Simulation summary

1. ordered ReBr$_{0.5}$Cl$_{3.5}$ (P2$_{1}$/c): r²SCAN+rVV10 largest atomic moment 1.62 μB, magnetisation 0.00 T
2. CoIrO3 (C2/m): r²SCAN+U largest atomic moment 2.40 μB, magnetisation 0.00 T, lead of parallel spins over the best other order -35 meV per magnetic atom
3. BaHf$_{5}$Sn$_{3}$ (P$\bar{6}$m2): r2SCAN meta-GGA (remark: the magnetic order is undecided) largest atomic moment 0.33 μB, magnetisation 0.10 T, size of the spin polarisation at Fermi level 37 %
4. FeAl$_{2}$Ge (Immm): r2SCAN meta-GGA largest atomic moment 1.82 μB, magnetisation 0.00 T, size of the spin polarisation at Fermi level 0.00 %, lead of parallel spins over the best other order -106.9 meV per magnetic atom
5. Ag4NiTe4 (P-1): r²SCAN+rVV10 (remark: the magnetic order is undecided) largest atomic moment 0.51 μB, magnetisation 0.02 T, size of the spin polarisation at Fermi level 18 %, lead of parallel spins over the best other order 0.0 meV per magnetic atom
6. TiV$_{2}$C (P4/nmm): r2SCAN meta-GGA largest atomic moment 0.98 μB, magnetisation 0.00 T, size of the spin polarisation at Fermi level 0.00 %, lead of parallel spins over the best other order -63 meV per magnetic atom
7. MnCo2Al8 (Cmmm): r2SCAN meta-GGA largest atomic moment 2.68 μB, magnetisation 0.19 T, size of the spin polarisation at Fermi level 10 %, lead of parallel spins over the best other order 7 meV per magnetic atom
8. FePd$_{2}$Be$_{3}$ (P4/mmm): r2SCAN meta-GGA (remark: the magnetic order is undecided) largest atomic moment 2.49 μB, magnetisation 0.41 T, size of the spin polarisation at Fermi level 1 %, lead of parallel spins over the best other order 3 meV per magnetic atom
9. Ta$_{2}$VBi (P4/mmm): r²SCAN+rVV10 largest atomic moment 1.66 μB, magnetisation 0.00 T, size of the spin polarisation at Fermi level 0.00 %, lead of parallel spins over the best other order -48 meV per magnetic atom
10. Mg3RuO5 (C2/m): r2SCAN meta-GGA largest atomic moment 1.14 μB, magnetisation 0.00 T, lead of parallel spins over the best other order -5 meV per magnetic atom
11. BiZn2Mn2AlTe4 (R3m): r²SCAN+rVV10 largest atomic moment 4.33 μB, magnetisation 0.00 T, lead of parallel spins over the best other order -90 meV per magnetic atom
12. K$_{3}$PdO$_{2}$ (Pnma): r2SCAN meta-GGA largest atomic moment 0.45 μB, magnetisation 0.00 T, lead of parallel spins over the best other order -43 meV per magnetic atom
13. Mg2Ti2Se5 (P1): r²SCAN+rVV10 (remark: the magnetic order is undecided) largest atomic moment 0.81 μB, magnetisation 0.06 T, size of the spin polarisation at Fermi level 23 %
14. FeN (P4$_{2}$/mnm): r2SCAN meta-GGA largest atomic moment 3.22 μB, magnetisation 0.00 T, lead of parallel spins over the best other order -576 meV per magnetic atom
15. Ta$_{4}$Fe$_{4}$Ru$_{4}$Al$_{3}$Sn (P$\bar{4}$3m): r2SCAN meta-GGA (remark: the magnetic order is undecided) largest atomic moment 1.65 μB, magnetisation 0.02 T, size of the spin polarisation at Fermi level 27 %, lead of parallel spins over the best other order 4 meV per magnetic atom
16. CoCuB2O5 (P21/c): r²SCAN+U largest atomic moment 2.58 μB, magnetisation 0.00 T, lead of parallel spins over the best other order -13 meV per magnetic atom
17. Zn$_{2}$Nb$_{2}$Se$_{5}$ (P3m1): r²SCAN+rVV10 (remark: the magnetic order is undecided) largest atomic moment 0.17 μB, magnetisation 0.00 T, size of the spin polarisation at Fermi level 0.00 %, lead of parallel spins over the best other order -1 meV per magnetic atom
18. Zn$_{3}$AlCrN$_{4}$ (P2$_{1}$/c): r2SCAN meta-GGA largest atomic moment 2.54 μB, magnetisation 0.00 T, lead of parallel spins over the best other order -4 meV per magnetic atom
19. Ti$_{2}$VTeSe$_{4}$ (P$\bar{1}$): r²SCAN+rVV10 (remark: the magnetic order is undecided) largest atomic moment 2.11 μB, magnetisation 0.00 T, size of the spin polarisation at Fermi level 0.00 %, lead of parallel spins over the best other order -10 meV per magnetic atom
20. Mn2Au (I4/mmm): OFR2 largest atomic moment 3.58 μB, magnetisation 0.00 T, size of the spin polarisation at Fermi level 0.00 %, lead of parallel spins over the best other order -385 meV per magnetic atom [expt.: ordered moment = 4 μB (tetragonal I4/mmm, for Mn, neutron powder diffraction)]
21. SrCuCrF$_{6}$ (P$\bar{1}$): r²SCAN+U (remark: the magnetic order is undecided) largest atomic moment 2.36 μB, magnetisation 0.29 T, lead of parallel spins over the best other order 0.0 meV per magnetic atom
22. Gd$_{2}$SnO$_{4}$ (Pnma): r²SCAN+rVV10 (remark: the magnetic order is undecided) largest atomic moment 6.86 μB, magnetisation 0.00 T, lead of parallel spins over the best other order -4 meV per magnetic atom
23. NiGaF5 (P21/c): r²SCAN+U largest atomic moment 1.75 μB, magnetisation 0.00 T, lead of parallel spins over the best other order -4 meV per magnetic atom
24. NiFe2O4 (C2/m): r²SCAN+U largest atomic moment 3.95 μB, magnetisation 0.00 T, lead of parallel spins over the best other order -203 meV per magnetic atom [expt.: NiFe2O4 (inverse spinel, Fd-3m): ordered moment = 4.86 μB (for Fe, tetrahedral A site, neutron diffraction); NiFe2O4 (spinel, Fd-3m): saturation magnetisation = 0.339 T (298 K)]